At the DD-RSH-CAM with spin-orbit coupling level, ordered Hg0.2Cd0.8Te [I-4] shows a computed VBM–CBM gap of 1.22 eV. When Hg0.2Cd0.8Te (alloy, F-43m) is measured, the band gap is 1.05 eV (300 K, optical transmission).

At the r2SCAN level, Ti3Co4Zn [R-3m] shows a computed VBM–CBM gap of 0.00 eV.

According to r²SCAN+U, Sr2FeUO6 [P21/c] has a computed VBM–CBM gap of 1.82 eV.

At the HSE06 level, BiSb3F20 [C2] shows a computed VBM–CBM gap of 4.54 eV.

At the HSE06 level, fluorite-type RaF2 shows a computed VBM–CBM gap of 7.96 eV.

According to DD-r²SCANH with spin-orbit coupling, ordered Ga1.75Al0.25O3 [P-1] has a computed VBM–CBM gap of 5.78 eV.

According to r2SCAN, MgHgSe2 [I-42d] has a computed VBM–CBM gap of 1.21 eV.

According to HSE06, Ag3Te2S [Cmcm] has a computed VBM–CBM gap of 0.00 eV.

According to HSE06, AgZrF6 [I4/m] has a computed VBM–CBM gap of 3.00 eV.

According to HSE06, Cd3BeS4 [I-42m] has a computed VBM–CBM gap of 2.75 eV.

According to r2SCAN, Na3In2Sn [I41/amd] has a computed VBM–CBM gap of 0.00 eV.

According to HSE06, Sr3IrO6 [P21/c] has a computed VBM–CBM gap of 1.96 eV.

According to DD-r²SCANH with spin-orbit coupling, In2Te2S [Cc] has a computed VBM–CBM gap of 2.13 eV.

According to HSE06, monoclinic Lu2O3 [C2/m] has a computed VBM–CBM gap of 5.69 eV. Experimentally, Lu2O3 (Ia-3) has a band gap of 5.5 eV.

According to HSE06, Nd3NS3 [Pnma] (remark: 4f levels left out) has a computed VBM–CBM gap of 1.91 eV.

According to r2SCAN, Be2PbGeSb4 [I-4] has a computed VBM–CBM gap of 0.00 eV.